{"formula": "LiMnNbO₄", "sg": "P4₃22, tetragonal", "case": "nitrogen incorporated on the oxygen sublattice (NO) (site 1 of 2), substituted fraction x = 1/16", "xc": "GGA-PBE", "lattice constant a [Å]": 6.057, "lattice constant c [Å]": 8.884, "mean distance from the doped site to its nearest neighbour [Å]": 1.870, "change in volume per atom [%]": -1.035}
{"formula": "rutile magnesium fluoride", "sg": "P4₂/mnm, tetragonal", "xc": "GGA-PBEsol", "lattice constant a [Å]": 4.625, "lattice constant c [Å]": 3.055, "density [g/cm³]": 3.166, "mean distance to the nearest neighbour [Å]": 1.984, "shortest distance between two atoms [Å]": 1.984, "experiment": "a = 4.623, c = 3.052 Å (tetragonal, 298 K), density = 3.18 g/cm³ (Irtran-1)"}
{"formula": "Ti₂TaN₃", "sg": "P-3m1, trigonal", "xc": "GGA-PBEsol", "lattice constant a [Å]": 3.016, "lattice constant c [Å]": 14.82}
{"formula": "BiSbSTe₂", "case": "tin incorporated on the bismuth sublattice (SnBi) in a sheet, substituted fraction x = 1/4", "xc": "GGA-PBE", "lattice constant a [Å]": 4.223, "lattice constant b [Å]": 7.339, "height between the outermost atoms [Å]": 6.960, "mean distance from the doped site to its 6 nearest neighbours [Å]": 2.946, "change in area per atom [%]": -0.277}
{"formula": "C15 ZrW₂", "case": "scandium incorporated on the zirconium sublattice (ScZr), dopant: Sc, 12.5%", "xc": "r²SCAN", "lattice constant a [Å]": 7.633, "mean distance from the doped site to its 16 nearest neighbours [Å]": 3.198, "change in volume per atom [%]": -0.107}
{"formula": "GaAlNP", "sg": "R3m, rhombohedral", "case": "tin incorporated on the gallium sublattice (SnGa), substituted fraction x = 1/7", "xc": "GGA-PBE", "lattice constant a [Å]": 3.598, "lattice constant c [Å]": 17.53, "mean distance from the doped site to its 4 nearest neighbours [Å]": 2.344, "change in volume per atom [%]": 2.687}
{"formula": "TaNbAsP", "sg": "Pmm2", "case": "Ti substituting for Nb (next to 6 P), 12.5% Ti", "xc": "GGA-PBE", "lattice constant a [Å]": 3.392, "lattice constant b [Å]": 3.401, "lattice constant c [Å]": 11.63, "mean distance from the doped site to its 6 nearest neighbours [Å]": 2.546, "change in volume per atom [%]": -0.107}
{"formula": "ordered GeS₀.₂₅Se₁.₇₅", "sg": "C2, monoclinic", "xc": "r²SCAN", "lattice constant a [Å]": 11.10, "lattice constant b [Å]": 5.956, "lattice constant c [Å]": 11.21}
{"formula": "CdHgS2", "sg": "R3m", "xc": "r²SCAN", "lattice constant a [Å]": 4.183, "lattice constant c [Å]": 20.43}
{"formula": "AgInS2", "sg": "Pna21", "case": "Br substituting for S (site 2 of 2), 1 in 16", "xc": "r²SCAN", "lattice constant a [Å]": 7.113, "lattice constant b [Å]": 8.337, "lattice constant c [Å]": 6.828, "mean distance from the doped site to its 4 nearest neighbours [Å]": 2.900, "change in volume per atom [%]": 2.662}
{"formula": "Ga3P2As", "sg": "Imm2", "xc": "GGA-PBE", "lattice constant a [Å]": 3.950, "lattice constant b [Å]": 11.84, "lattice constant c [Å]": 5.580, "density [g/cm³]": 4.403, "mean distance to the nearest neighbour [Å]": 2.398, "shortest distance between two atoms [Å]": 2.385}
{"formula": "löllingite (iron diarsenide)", "case": "phosphorus incorporated on the arsenic sublattice (PAs), dopant: P, 6.25%", "xc": "GGA-PBE", "lattice constant a [Å]": 5.293, "lattice constant b [Å]": 5.979, "lattice constant c [Å]": 2.883, "mean distance from the doped site to its 4 nearest neighbours [Å]": 2.336, "change in volume per atom [%]": -1.040}
{"formula": "WC-type tantalum carbide", "case": "oxygen incorporated on the carbon sublattice (OC), substituted fraction x = 1/18", "xc": "GGA-PBEsol", "lattice constant a [Å]": 3.020, "lattice constant c [Å]": 2.865, "mean distance from the doped site to its 6 nearest neighbours [Å]": 2.303, "change in volume per atom [%]": -0.230}
{"formula": "RhPtO₄", "sg": "Cmmm, orthorhombic", "xc": "GGA-PBEsol", "lattice constant a [Å]": 6.337, "lattice constant b [Å]": 6.379, "lattice constant c [Å]": 3.128, "density [g/cm³]": 9.506, "mean distance to the nearest neighbour [Å]": 1.960, "shortest distance between two atoms [Å]": 1.957}
{"formula": "C54-titanium disilicide", "xc": "r²SCAN", "lattice constant a [Å]": 4.784, "lattice constant b [Å]": 8.237, "lattice constant c [Å]": 8.519, "experiment": "a = 4.8, b = 8.27, c = 8.55 Å (quoted from Rosenkranz and Frommeyer, on the paper's own axes)"}
{"formula": "Cu₄OSe", "sg": "P-43m, cubic", "xc": "GGA-PBEsol", "lattice constant a [Å]": 4.666}